rhombohedral lithium magnesium nitride (R3̄m, rhombohedral) | r2SCAN+rVV10 with independent particles and HSE06's gap | IPA optical dielectric constant: 4.46 | polarization anisotropy of the absorption onset: 0.51 eV | photovoltaic efficiency limit for an absorber thickness of 500 nm: 5.9 % | optical absorption coefficient α at 589 nm: 0.00 per μm
D024 TiPt₃ (P6₃/mmc, hexagonal), wavelength: 633, thickness: 10 | r2SCAN, from the optical spectrum | intraband plasma frequency: 1.66 eV
tetragonal Hf₂Ta₅Pd (P4/mmm, tetragonal) | DFT (PBE) | net magnetization: 0.0 μ_B/atom
orthorhombic LiNi₂VO₄ (Cmmm, orthorhombic) | r2SCAN+U | density: 5.46 g/cm³ | ΔE vs. competing phases: 31 meV atom⁻¹
cubic MoTc₂Si (Fm3̄m, cubic) | phonons alone in PBEsol, at 300 K | electron λ_mfp(300 K): 4.0 nm
Zn3SiO5 (C2) | DFT (r2SCAN) | calculated Eg^dir: 2.54 eV
orthorhombic TaSbO₄ (Pna2₁, orthorhombic), start: r²SCAN | G₀W₀@r2SCAN | smallest vertical quasi-particle gap at the G₀W₀ level with an r²SCAN reference: 4.73 eV | minimum direct gap minus fundamental gap from G0W0 on top of r2SCAN: 0.04 eV [expt.: band gap = 3.7 eV (powder, diffuse reflectance)]
monoclinic Ca₈Si₁₇O₃₆F₁₂ (P2, monoclinic) | DFT (r2SCAN) | atomic volume: 13 Å^3/atom